Simulation summary

[r²SCAN] L21 ScPd2In: volume = 17.4 Å³/atom
[r²SCAN] orthorhombic CuTaS3 (Pnma): volume = 19.9 Å³/atom; vs measured: volume = 19.80 Å³/atom (diffraction)
[r²SCAN] tetragonal Gd4AsSe3 (I4/mmm): volume = 24.9 Å³/atom
[r²SCAN] cubic MgMo2O4 (Fd-3m): volume = 11.6 Å³/atom
[r²SCAN] rhombohedral MgZrO3 (R-3): volume = 11.6 Å³/atom
[r²SCAN] UHTe (P-6m2): volume = 21.1 Å³/atom
[r²SCAN] orthorhombic Ca3Pd4Ge4 (Immm): volume = 19.0 Å³/atom
[r²SCAN] monoclinic Ni3RhSi4 (P21/m): volume = 12.4 Å³/atom